K3GeSe3 (C2/m, no. 12), -1.2% equibiaxial strain in (010) | HSE06 | calculated minimum direct band gap: 2.892 eV
gallium aluminum nitride (Ga2AlN3) (I-4m2, no. 119), under uniaxial strain of +1.6% in the [110] direction | WC | calculated minimum direct band gap: 2.375 eV [measured: Ga2AlN3 (alloy, P63mc): band gap 4.09 eV (film, photoluminescence peak)]
PbMg3TeSSe2 (Cm, no. 8) | HSE06 | calculated minimum direct band gap: 2.932 eV
lutetium lithium fluoride (LuLi5F8) (I-4m2, no. 119) | HSE06 (remark: doubtful: two programs disagree under PBEsol) | calculated minimum direct band gap: 10.11 eV
lead dichloride (P21/m, no. 11) | HSE06 | calculated minimum direct band gap: 4.699 eV [measured: PbCl2 (Pnma): band gap 4.86 eV (probably a direct gap, at an unstated temperature, from optical spectra, on microcrystals embedded in NaCl)]
cesium silver rhodium hydride (Cs2AgRhH6) (P-3m1, no. 164) | r2SCAN | calculated minimum direct band gap: 3.022 eV
tantalum ruthenium antimonide (TaRuSb) (F-43m, no. 216) | r2SCAN+rVV10 | calculated minimum direct band gap: 2.170 eV
LiLuSeTe (P3m1, no. 156) | r2SCAN+rVV10 | calculated minimum direct band gap: 3.067 eV